Calculated properties

Compound  Symmetry  System  experiment  Method  Remark  Result
Cd2Zn2PSe2I  Pc  -  -  r²SCAN+rVV10  -  E_form -0.57 eV atom⁻¹
TiNiSb  F-43m  (100) surface  -  r²SCAN  -  γ_surf 1.37 J/m²
magnesium metagermanate ilmenite  -  -  MgGeO3 (Pbca): optical gap 5.68 eV (polycrystal, 295 K, diffuse reflectance)  HSE  -  calculated minimum direct band gap 6.14 eV; calculated Eg (with SOC) 6.00 eV
Al8Pt4LiNa  P-3m1, trigonal  -  -  r²SCAN  -  magnetic moment 0.00 μB/atom
Cu3O4  P-1, triclinic  -  -  r²SCAN+U+rVV10  -  modulus of rigidity (G) 49 GPa; Young's modulus of elasticity 133 GPa
WB6O12  R-3, rhombohedral  -  -  an optimally tuned hybrid (PBE-based)  -  tuned short-range exact-exchange mixing parameter 29.5 %; second central moment of the Wannier function used in the tuning procedure 0.98 Å²
BiAuO2  C2/c  (31-1) surface  -  r²SCAN  perhaps lowered by a distortion  γ_surf 0.39 J/m²
Be2Zr2C3  R-3m, rhombohedral  -  -  r²SCAN  -  cell volume per atom 10.5 Å³/atom